DFT results

Task: estimate the DFT (PBEsol) result for Pb3NP (space group Pm-3m, cubic).
Answer: heat of formation 0.60 eV per atom

Experimentally, SrTiO3 (Pm-3m) has a smallest direct gap of 3.75 eV (cubic perovskite).
Task: estimate the GLLB-SC result for cubic SrTiO3.
Answer: calculated min. direct gap 4.138 eV

Task: estimate the GLLB-SC result for ordered Hg0.5Zn0.5S (space group P63mc, hexagonal) (at 3 GPa).
Answer: reciprocal of the direction-averaged inverse hole effective mass 0.337 mₑ

Q: What does DFT (PBE) give for MoIrGe2 (space group P21, monoclinic) (-0.8% biaxial strain in the (001) plane)?
A: The calculated E_gap is 0.00 eV.

Q: What does PET-MAD-S 1.6 (machine-learned potential) give for ordered InP0.8Sb0.2 (space group Imm2, orthorhombic)?
A: The bulk modulus B0 is 59 GPa.

Task: estimate the PET-OMat-S (machine-learned potential) result for CSi5 (space group P3m1, trigonal).
Answer: bulk modulus B0 99 GPa

Task: estimate the HSE06 hybrid DFT result for In3GaSe3S (space group P3m1) (+2% biaxial strain in the (0001) plane, other dimensions held).
Answer: calculated E_gap 0.85 eV

Q: What does DFT (PBE) give for Rb2AgTaS4 (space group Fddd, orthorhombic)?
A: The reciprocal of the direction-averaged inverse hole effective mass is 1.629 mₑ.

Q: What does MACE-MPA-0 (machine-learned potential) give for Bi2RuFeO6 (space group C2/m) (at 1.5 GPa)?
A: The volume is 12.9 Å^3/atom.

Task: estimate the r²SCANh result for ordered Ba0.5Sr0.5Hf0.5Ti0.5O3 (space group F-43m, cubic) (-0.75% biaxial strain in the (001) plane).
Answer: calculated min. direct gap 3.801 eV

Task: estimate the DFT (PBEsol) result for SnHfO4 (space group I41/a, tetragonal) (on the lattice of SnGeO4).
Answer: lowest zone-center optical phonon frequency (negative if imaginary) -36.07 cm⁻¹, mean high-frequency relative permittivity 4.919, directionally averaged long-wavelength refractive index 2.218 and birefringence Δn (ne − no) -0.029

Experimentally, ZnO (P63mc) has a Poisson's ratio of 0.36 (polycrystal, 298 K), a longitudinal speed of sound of 6350 m/s and a transverse speed of sound of 2.84 km/s (Voigt-Reuss-Hill average of measured elastic constants). Experimentally, ZnO (wurtzite, P63mc) has a Debye temperature of 416 K (extrapolated to 0 K).
Q: What does LDA+U give for zinc-blende ZnO?
A: The VRH Poisson's ratio is 0.367, the speed of sound (longitudinal, polycrystalline) is 6.082 km s⁻¹, the vt (polycrystal) is 2.791 km s⁻¹ and the θD from the mean sound velocity is 424.5 K.